Cu2OSe (P3m1, trigonal) was studied in MACE-MPA-0 (machine-learned potential) (remark: without LO-TO splitting), where its highest zone-center phonon frequency equals 428 cm⁻¹. Na5CoSO2 (P4/mmm, tetragonal) was studied in CHGNet 0.3.0 (machine-learned potential), where its volume equals 19.0 Å³ per atom. Measurements on it find a volume of 18.92 Å³/atom (diffraction). Within DFT (PBEsol), tetragonal SrC2 (I4/mmm) (-3% uniaxial strain along [110]) is found to have a lowest optical phonon at the zone centre (negative if imaginary) of 182.0 cm⁻¹. ordered In0.5Ga0.5As (Cm, monoclinic) (+0.8% [010] uniaxial strain) was studied in DFT (PBEsol), where its longest distance from As to its first shell of neighbours equals 2.650 Å and its mean transverse strain equals -0.244 %. PbZnSSe (R3m, rhombohedral) was studied in rev-vdW-DF2, where its volume equals 28.5 Å³ per atom. A sheet of MoS2 (-1.5% uniaxial strain along a shortest lattice vector) was studied in DFT (r2SCAN), where its lowest optical phonon at the zone centre (negative if imaginary) equals 283.7 cm⁻¹. Within PET-MAD-S 1.6 (machine-learned potential), B2NP (R3m, rhombohedral) ((0001) in-plane biaxial strain of -2%) is found to have an energy relative to the unstrained cell of 11.25 meV/atom and a mean in-plane stress, positive in tension of -10.31 GPa. fcc iridium (Fm-3m, cubic) was studied in DFT (PBE), where its volume equals 14.5 Å³ per atom. Measurements on it find a volume of 14.15 Å³/atom (diffraction). Within DFT (PBEsol), SrHfMn2Ga10 (Pmmm, orthorhombic) (+2.4% biaxial strain parallel to (001), zero out-of-plane strain) is found to have a density of states within about 0.4 eV of the Fermi level of 0.634 states/eV per atom. Sr2HfTaO6 (P4/mmm, tetragonal) was studied in DFT (PBEsol), where its lowest optical phonon at the zone centre (negative if imaginary) equals -132.1 cm⁻¹. ordered BaZr0.5Ti0.5O3 (P4mm, tetragonal) was studied in DFT (PBE), where its volume equals 14.3 Å³ per atom. PdTaNbSe6 (Cm, monoclinic) (+1.5% biaxial strain parallel to (001), zero out-of-plane strain) was studied in r2SCAN+rVV10, where its density of states within about 0.2 eV of the Fermi level equals 0.155 states/eV per atom, its energy relative to the unstrained cell equals 3.431 meV/atom and its mean in-plane stress, positive in tension equals 1.521 GPa.